Simulation summary

formula	space group	case	lab value	theory	theoretical bandgap energy [eV]
TiSi$_{2}$C$_{3}$	P3m1	with the lattice vectors of TaSi$_{2}$C$_{3}$	-	GW (G₀W₀@HSE06)	2.01
MoAlSb	I4mm	-	-	SG4	0.00
MgBe$_{2}$F$_{6}$	P$\bar{3}$1m	-	-	HSE06	10.94
TaV$_{2}$Ge$_{6}$	C222	with the lattice vectors of TaNb$_{2}$Ge$_{6}$	-	r²SCAN+SOC	0.00
MgSc$_{2}$Te$_{4}$	R$\bar{3}$m	-	-	HSE06+D3	1.63
Ag2GeTe2S	Cmc21	-	-	HSE06	0.72
Ga$_{2}$NAs	P$\bar{4}$m2	shear strain of +1.5% between the [110] and [001] directions	-	SCAN0	1.41
Na$_{2}$GaAlO$_{4}$	I$\bar{4}$	-	-	HSE06	5.24
Al$_{2}$Se$_{3}$	Imm2	-	Al2Se3 (wurtzite, P63mc): band gap 3.1 eV (298 K)	LDA	1.28
wurtzite MgO	P6$_{3}$mc	-	MgO (rock salt, Fm-3m): band gap 7.83 eV	BEEF-vdW	3.58
Cd$_{2}$HgZn$_{3}$Te$_{6}$	P3m1	-	-	PBEsol0	1.79
Ti$_{2}$NbMo$_{5}$	C2/m	-	-	HSE06	0.00